Tl2Cd3Se4 in C222 / HSEsol / calculated least direct gap 1.99 eV / density 7.00 g/cm³ / energy above competing phases 112 meV/atom
PH2I2 in C2, monoclinic / HSE06 / calculated least direct gap 2.79 eV
CsHAs2O6 in I-4, tetragonal / HSE06 / calculated least direct gap 5.53 eV
Sr5Sm2O8 in P-3m1 / HSE06 (remark: 4f levels left out) / calculated least direct gap 5.03 eV
Ba2CdSb2 in Cmc21 / HSE06 / calculated least direct gap 1.03 eV / density 5.46 g/cm³
CsMn2SbS in I4mm, tetragonal / r2SCAN+rVV10 / calculated least direct gap 0.70 eV
KTl2MoF6 in Fm-3m / HSE06 / calculated least direct gap 2.25 eV
RbAg3S2 in C2/m, monoclinic / HSE06 / calculated least direct gap 1.22 eV
LuRhS3 in Pnma / HSE06 / calculated least direct gap 1.09 eV
lithium oxide in Fm-3m, cubic / HSE06 / calculated least direct gap 7.16 eV
NaBaGaH6 in F-43m, cubic / HSE06 / calculated least direct gap 2.96 eV
matlockite-type barium fluorobromide / r2SCAN / calculated least direct gap 5.41 eV; vs observed: band gap = 8.3 eV (excitation spectrum threshold)